Simulation summary

According to r2SCAN, a (0 1 0)-oriented monoclinic Sb₂SSeTe surface (P2₁/m, no. 11) (8.1 Å film) has an electron affinity of 3.75 eV. At the PBEsol level, a (0 1 0)-oriented orthorhombic InGaAlSb₃ surface (Imm2, no. 44) (4.4 Å film) shows an electron affinity of 4.06 eV. At the PBE0@PBE level, the (100) surface of β-Ga2O3 (C2/m) (11.9 Å film) shows an electron affinity of 4.05 eV. In experiments on it, the electron affinity is 4 eV (single crystal, (100) face, photoemission spectroscopy). According to vdW-DF-cx, a (1 0 0)-oriented orthorhombic B₃NP₂ surface (Imm2, no. 44) (9.0 Å film) has an electron affinity of 4.64 eV. According to PBE, a thin (111)-oriented layer of Mg₂Ge (about 11 Å thick, with Be for the outermost Mg) has an electron affinity of 4.53 eV. At the HSEsol level, the (11-20) surface of InAl2P3 (P3m1) (4.0 Å film) shows an electron affinity of 3.52 eV. At the HSE06@PBE level, the (11-20) surface of Zn3SeTe2 (P3m1) (8.4 Å film) shows an electron affinity of 3.24 eV. At the rev-vdW-DF2 level, a (110) film of PbS (about 8 Å thick) shows an electron affinity of 3.56 eV. At the BLYP+D3(BJ) level, a (0 1 0)-oriented monoclinic CuTe₂Br surface (P2₁/c, no. 14) (7.2 Å film) shows an electron affinity of 4.95 eV. At the PBE level, a (1 1 1)-oriented cubic Cs₂SnI₆ surface (Fm3̄m, no. 225) (7.0 Å film) shows an electron affinity of 5.06 eV. According to HSE06@PBE, a (1 0 0)-oriented orthorhombic GeHfO₄ surface (Cmmm, no. 65) (6.6 Å film) has an electron affinity of 6.04 eV. At the r2SCAN+D3(BJ) level, a freestanding sheet of rhombohedral HfZr₂Se₆ (R3̄, no. 148) (4 layers) shows an electron affinity of 5.18 eV.